Calculated properties

When RbKAuAs [Ama2] is calculated with PET-OMAD-S (machine-learned potential), the lowest optical phonon at the zone centre (negative if imaginary) is 45.02 cm⁻¹.

When Y₃AsSe₂ [#12] is calculated with PET-OMAD-S (machine-learned potential), the volume is 23.2 Å³/atom.

We ran optB88-vdW on HgAgLiSiSe₃Te [#1] and found that its formation energy is -0.41 eV/atom.

We ran PBEsol on YSc₄N₅ [#87] and found that its shear modulus (Hill average) is 152.1 GPa, its Young's modulus (Hill average) is 364.0 GPa, its elastic constant C11 is 404.9 GPa, its elastic constant C12 is 99.52 GPa, its elastic constant C13 is 99.13 GPa and its elastic constant C33 is 395.6 GPa.

We ran PET-MAD-S 1.6 (machine-learned potential) on LiF2H [P63/mmc] and found that its volume is 8.3 Å³/atom.

When BaSnTe [P-6m2] is calculated with LDA (VWN), the resistivity times mean free path, ρλ (in the basal plane) is 21.68 10⁻¹⁶ Ω m² and the resistivity times mean free path, ρλ (along c) is 17.61 10⁻¹⁶ Ω m².

When LT-zirconium molybdate (-2% [001] uniaxial strain) is calculated with r2SCAN, the lattice constant a is 5.924 Å, the lattice constant b is 7.414 Å, the lattice constant c is 9.010 Å, the density is 3.450 g/cm³, the mean distance to the nearest neighbour is 1.780 Å and the shortest distance from Mo to its first shell of neighbours is 1.693 Å. As measured, ZrMo2O8 (Pmn21) has a = 5.879, b = 7.329, c = 9.13 Å (295 K, powder X-ray diffraction, on the paper's own axes). As measured, unstrained ZrMo2O8 (phase not stated) has a density of 3.9 g/cm³.

We ran r2SCAN on CdBeSi₂P₄ [#82] and found that its calculated smallest direct gap is 1.686 eV.

When Zn₂InPdBa [#107] (at the lattice parameters of BaPdInSn₂) is calculated with r2SCAN, the resistivity times mean free path, ρλ (along c) is 30.95 10⁻¹⁶ Ω m².

We ran rVV10 on 1T-TiS2 [P-3m1] (+1.2% shear strain between [1-100] and [11-20]) and found that its lowest optical phonon at the zone centre (negative if imaginary) is 104.8 cm⁻¹.

When Zn₁₂Mn [#204] is calculated with r2SCAN, the density of states within about 0.4 eV of the Fermi level is 0.355 states/eV per atom, the spin polarisation near the Fermi level is -9.87 % and the largest spin moment on one atom is 3.611 μB.

We ran HSE06 on LuAg₃Br₆ [#146] (at the lattice parameters of Na₃LuBr₆) and found that its calculated smallest direct gap is 3.451 eV.

When Ge₃Ga₃Sb₃Se₂S [#157] is calculated with r²SCAN+D3(BJ), the hole mass (harmonic mean over directions) is 0.297 m_e, the highest zone-centre vibration of the computed cell is 299.7 cm⁻¹ and the energy of mixing from GeGaSbSe and GeGaSbS in the P3m1 structure is -1.522 meV/atom.

We ran DD-RSH-CAM on Sr₂Li₃NaS₄ [#8] (at the lattice parameters of NaLi₃Sr₂Se₄) and found that its calculated band gap is 5.00 eV.

We ran HSE06+D3 on Ga₃In₃SeS₂Te₃ [#1] and found that its energy of mixing from InGaSeTe and InGaSTe in the Cm structure is -0.260 meV/atom.

When Ag₄CuZn [#12] is calculated with PET-MAD-S 1.6 (machine-learned potential), the volume is 15.8 Å³/atom.